Calculated properties

Al4GaP5 in I-4 | GFN1-xTB (tight binding) (remark: without LO-TO splitting) | highest Γ-point phonon frequency 386 1/cm
Co-Cu compound Co3Cu in No. 194 | PET-OMat-S (machine-learned potential) (remark: without LO-TO splitting) | highest Γ-point phonon frequency 276 1/cm
Mg3Cu2In2 in R-3m | GGA-PBEsol (remark: without LO-TO splitting) | highest Γ-point phonon frequency 279 1/cm
SnF4 (tin fluoride) in No. 15 | PET-OMat-S+D3(BJ) (machine-learned potential) (remark: without LO-TO splitting) | highest Γ-point phonon frequency 504 1/cm
Hf-Pd-Zn compound Hf2PdZn in No. 225 | GGA-PBEsol (remark: without LO-TO splitting) | highest Γ-point phonon frequency 160 1/cm
CBrN in No. 129, at 1.5 GPa | PET-OMAD-S+D3(BJ) (machine-learned potential) (remark: without LO-TO splitting) | highest Γ-point phonon frequency 2211 1/cm [observed: CBrN (Pmmn) at ambient pressure: highest zone-centre phonon 2190 cm⁻¹ (polycrystal, 78 K, Raman)]
Ag3Te6BrCl2 in No. 1 | PET-OMat-S (machine-learned potential) (remark: without LO-TO splitting) | highest Γ-point phonon frequency 176 1/cm
C6H6N2OS2 in No. 4 | rVV10 (remark: without LO-TO splitting) | highest Γ-point phonon frequency 3406 1/cm
Pd-Ag-Zn-Ga compound Pd4Ag2ZnGa in No. 123 | HSE06 hybrid DFT (remark: without LO-TO splitting) | highest Γ-point phonon frequency 221 1/cm
K4HClBr2 in No. 10 | GGA-PBEsol (remark: without LO-TO splitting) | highest Γ-point phonon frequency 467 1/cm
Co-Au-Ag-In compound CoAu2AgIn2 in No. 160 | PET-OMat-S (machine-learned potential) (remark: without LO-TO splitting) | highest Γ-point phonon frequency 160 1/cm
Ni-Pd-Cu-Sn compound NiPd2CuSn4 in No. 12 | SevenNet-l3i5 (machine-learned potential) (remark: without LO-TO splitting) | highest Γ-point phonon frequency 215 1/cm
Mg-Co-In compound MgCo4In3 in No. 123 | MACE-MPA-0 (machine-learned potential) (remark: without LO-TO splitting) | highest Γ-point phonon frequency 273 1/cm
ZrAl2N (zirconium aluminum nitride) in No. 65 | PET-OMAD-S (machine-learned potential) (remark: without LO-TO splitting) | highest Γ-point phonon frequency 550 1/cm
CaOsCoC2 in I-4m2 | PET-OMat-S (machine-learned potential) (remark: without LO-TO splitting) | highest Γ-point phonon frequency 569 1/cm
Hf-Co-Cu compound Hf3Co8Cu in No. 160 | MACE-MPA-0 (machine-learned potential) (remark: without LO-TO splitting) | highest Γ-point phonon frequency 300 1/cm
K4Ge4As2SbP in No. 8 | PET-OMat-S (machine-learned potential) (remark: without LO-TO splitting) | highest Γ-point phonon frequency 305 1/cm
VTa2SiC4 in No. 160 | SevenNet-l3i5 (machine-learned potential) (remark: without LO-TO splitting) | highest Γ-point phonon frequency 707 1/cm
ZnRhSi2 (zinc rhodium silicide) in No. 129 | HSE06 hybrid DFT (remark: without LO-TO splitting) | highest Γ-point phonon frequency 459 1/cm
Zr-Ni-Pd compound Zr2NiPd in No. 26 | MACE-MPA-0 (machine-learned potential) (remark: without LO-TO splitting) | highest Γ-point phonon frequency 176 1/cm
Mg-La-Li-Al compound MgLa2Li3Al4 in No. 115 | HSE06 hybrid DFT (remark: without LO-TO splitting) | highest Γ-point phonon frequency 432 1/cm
MgSc2Rh in P4/mmm | HSE12s (remark: without LO-TO splitting) | highest Γ-point phonon frequency 254 1/cm
Al2SeSCl2 in No. 6 | rev-vdW-DF2 (remark: without LO-TO splitting) | highest Γ-point phonon frequency 558 1/cm
TiTaGe in P4/nmm | PET-OMat-S (machine-learned potential) (remark: without LO-TO splitting) | highest Γ-point phonon frequency 260 1/cm
Rh10TiGe5 (rhodium titanium germanide) in No. 6 | PET-OMAD-S (machine-learned potential) (remark: without LO-TO splitting) | highest Γ-point phonon frequency 276 1/cm
Ti-Co-Ag compound Ti4CoAg in No. 123 | MACE-MPA-0 (machine-learned potential) (remark: without LO-TO splitting) | highest Γ-point phonon frequency 298 1/cm
KTlBr2 (potassium thallium bromide) in No. 166 | DFT-LDA (remark: without LO-TO splitting) | highest Γ-point phonon frequency 137 1/cm
Ni3PdInBi in P-6m2 | GGA-PBEsol (remark: without LO-TO splitting) | highest Γ-point phonon frequency 213 1/cm
Te-I | PET-MAD-S 1.6 (machine-learned potential) (remark: doubtful: it relaxed to a cell whose proportions differ from the given one's by over 8%; without LO-TO splitting) | highest Γ-point phonon frequency 138 1/cm [observed: highest zone-centre phonon 144 cm⁻¹ (crystalline tellurium (helical chains), Raman spectroscopy)]
ScCu2TaO6 in R3 | PET-OMat-S (machine-learned potential) (remark: without LO-TO splitting) | highest Γ-point phonon frequency 729 1/cm
CsMg2Cd2As3 (cesium magnesium cadmium arsenide) in No. 47 | PET-MAD-S 1.6+D3(BJ) (machine-learned potential) (remark: without LO-TO splitting) | highest Γ-point phonon frequency 273 1/cm
FeCo2InN (iron cobalt indium nitride) in No. 123 | PET-OMat-S (machine-learned potential) (remark: without LO-TO splitting) | highest Γ-point phonon frequency 524 1/cm